{"formula": "MoSn2", "sg": "P6222, hexagonal", "case": "-0.8% biaxial strain in the (0001) plane", "xc": "hybrid DFT (HSE06)", "calculated smallest direct gap [eV]": 0.914}
{"formula": "Cs4PbSnSe6", "sg": "Cm, monoclinic", "case": "+3% biaxial strain in the (001) plane", "xc": "HSE06@PBE", "calculated smallest direct gap [eV]": 1.940}
{"formula": "rock-salt LaAs", "sg": "Fm-3m", "xc": "DFT (r2SCAN)", "remark": "doubtful: the gap is so narrow that the bands may be crossed or inverted", "calculated smallest direct gap [eV]": 0.410}
{"formula": "Rb2NaSbCl6", "sg": "Fm-3m, cubic", "xc": "DFT-PBEsol", "calculated smallest direct gap [eV]": 3.161}
{"formula": "matlockite-type BaFI", "sg": "P4/nmm", "case": "+1.6% uniaxial strain along [100]", "xc": "PBE+D3", "calculated smallest direct gap [eV]": 3.897}
{"formula": "TiSiO4", "sg": "P2, monoclinic", "case": "+1.6% uniaxial strain along [010], other dimensions held", "xc": "hybrid DFT (HSE06)", "calculated smallest direct gap [eV]": 5.738}
{"formula": "rhodochrosite (MnCO3)", "case": "+0.5% uniaxial strain along [11-20]", "xc": "DFT-PBEsol", "calculated smallest direct gap [eV]": 2.154}
{"formula": "In4Te2SeS", "sg": "P3m1, trigonal", "case": "-2% biaxial strain in the (0001) plane", "xc": "PBE+D3(BJ)", "calculated smallest direct gap [eV]": 0.275}
{"formula": "GaAl2PAs2", "sg": "P3m1, trigonal", "case": "-1.5% uniaxial strain along [0001]", "xc": "HSE06@PBE", "calculated smallest direct gap [eV]": 2.072}
{"formula": "cubic LaAlO3", "sg": "Pm-3m", "xc": "PBE+D4", "calculated smallest direct gap [eV]": 3.469, "expt.": "LaAlO3 (perovskite, R-3c): band gap 5.6 eV"}
{"formula": "Bi2AsSb3Se4Te5", "case": "2D form", "xc": "HSE06@PBE", "calculated smallest direct gap [eV]": 1.165}
{"formula": "LiInO2", "sg": "R-3m, rhombohedral", "xc": "HSE06@PBE", "calculated smallest direct gap [eV]": 4.004}
{"formula": "NaBiV4O12", "sg": "P-1, triclinic", "case": "at 5 GPa", "xc": "PBE0", "calculated smallest direct gap [eV]": 3.186}
{"formula": "CaCd2P2", "sg": "P-3m1", "xc": "DFT (r2SCAN)", "calculated smallest direct gap [eV]": 1.338, "expt.": "band gap 1.58 eV (powder, photoluminescence)"}
{"formula": "Ga3AlP4", "sg": "Amm2, orthorhombic", "xc": "DFT (LDA)", "calculated smallest direct gap [eV]": 1.488}
{"formula": "Li2O", "sg": "Pn-3m, cubic", "xc": "GW (G0W0 from PBE)", "calculated smallest direct gap [eV]": 4.990}